Simulation summary

* CuOSeV [Pmm2]: PBE+U net magnetization 0.50 μB per atom
* Ni₂₅Y₄Zr [Cmmm]: DFT (PBE) max. atomic spin moment ms 0.410 μB
* F₂OSn₂ [C2/m], -0.5% biaxial strain in the (001) plane: rev-vdW-DF2 (remark: doubtful: the k-points may have missed a band edge, or a crossing of bands) hole effective mass mh* harmonically averaged over directions 0.841 m0
* GaIn₃P₄ [P-43m]: DFT (PBEsol) formation energy -0.24 eV per atom
* Ge₄SSeTe₂ [Pm], -1.5% biaxial strain in the (010) plane, other dimensions held: DFT (PBEsol) (remark: doubtful: the gap is so narrow that the bands may be crossed or inverted) calculated E_gap 0.06 eV
* PbBrI [P3m1], +1.6% biaxial strain in the (0001) plane, other dimensions held: GW (G₀W₀@PBE) calculated smallest direct gap 3.453 eV
* GeIrPt₅Si₅ [Pm]: PET-OMat-S (machine-learned potential) polycrystalline shear modulus in the Voigt-Reuss-Hill approximation 60.05 GPa, Hill Young's modulus EH 161.7 GPa
* Ni₂PdPt [Cm], spins alternating (100) planes: LAK density of states within about 0.2 eV of the Fermi energy 1.038 states/eV per atom, average electron speed at the Fermi level 2.510 10⁵ m/s, spin polarization near the Fermi level -30.43 %, max. atomic spin moment ms 0.971 μB
* Hg₃SSeTe [P3m1]: Stillinger-Weber (force field) polycrystalline shear modulus in the Voigt-Reuss-Hill approximation 16.80 GPa, Hill Young's modulus EH 45.38 GPa, second-order elastic constant C11 72.13 GPa, second-order elastic constant C12 39.01 GPa, second-order elastic constant C13 38.12 GPa, second-order elastic constant C33 82.45 GPa
* AlBNSb [P-6m2]: DFT (LDA) volume 17.5 Å³ per atom
* Al₂AsBr [Cm]: PBE+D3(BJ) formation energy -0.32 eV per atom
* CaCo₂O₄ [Pnma]: revTPSS calculated E_gap 0.80 eV
* SnSi4C5 [Cm]: PBE0+D3(BJ)-ATM calculated E_gap 2.55 eV
* HfNaSeTe [R3m], at 8 GPa: DFT (PBE) density of states within about 0.2 eV of the Fermi energy 0.401 states/eV per atom, average electron speed at the Fermi level 5.265 10⁵ m/s
* Ba₂O₆SnTi [Fm-3m]: LAK volume 13.8 Å³ per atom
* α-MoNa₂O₄, -1% uniaxial strain along [001]: DFT (r2SCAN) (remark: without LO-TO splitting) top zone-centre optical mode 912 cm-1 [measured: unstrained MoNa2O4 (cubic spinel, Fd-3m): highest zone-centre phonon = 888 cm⁻¹ (powder, 300 K, Raman spectroscopy)]